When a neutral Co vacancy in a sheet of CoCl3 (32-atom cell) is calculated with DFT (r2SCAN), the EA is 7.15 eV.
We ran HSE12s on a 2D form of vanadium tin selenide V2Sn3Se10 in C2/m (1 ML) and found that its calculated VBM–CBM gap is 0.00 eV.
When a (010)-oriented surface of Mg-Pd-Ga compound MgPdGa in Pnma (t_film = 8.3 Å) is calculated with r2SCAN+SOC, the calculated VBM–CBM gap is 0.00 eV.
When Zr3TiSe4 in Fdd2 is calculated with DFT-PBEsol, the formation energy is -1.34 eV per atom.
We ran optB88-vdW on the magnesium gallium bismuth nitride Mg2GaBiN4 in Pmc21 (remark: doubtful: it includes the strain energy of another functional's geometry) and found that its formation energy is -0.42 eV per atom.
When ordered Sc3As2Se0.5S0.5 in C2 is calculated with PET-OMat-S (machine-learned potential), the cell volume per atom is 20.2 Å^3/atom.
When ordered Sn0.25Ge0.75 in P2/m is calculated with DFT (r2SCAN), the density of states N(E) averaged over approximately EF ± 0.2 eV is 0.045 states/eV per atom.
We ran DFT-PBEsol on Al6PAs5 in C2 and found that its average electron effective mass is 0.30 m₀.
We ran r2SCAN+rVV10 on the point defect Au(Cu) in CuC4NH3I in P-1 (1 out of 4) and found that its calculated maximum bandgap in the neighbourhood of the Fermi energy is 0.966 eV and its calculated energy gap between occupied and unoccupied states is 0.966 eV. Experimentally, undoped CuC4NH3I (P-1) has a band gap of 2.28 eV (powder, diffuse reflectance).
When Si11Ge in C2 is calculated with DFT (LDA), the calculated VBM–CBM gap is 0.99 eV.
We ran hybrid DFT (HSE06) on Hg2GeTe4 in I-4 and found that its calculated maximum bandgap in the neighbourhood of the Fermi energy is 0.871 eV and its calculated energy gap between occupied and unoccupied states is 0.871 eV. In experiments on it, the band gap is 0.4 eV (polycrystal, Goldsmid-Sharp estimate from the measured Seebeck maximum).
When the point defect P(S) (next to 3 Hf) in HfTaS2Se2 in P3m1 (1 out of 8) is calculated with DFT (r2SCAN) (remark: doubtful: it includes the strain energy of another functional's geometry), the substitutional energy is 2.34 eV.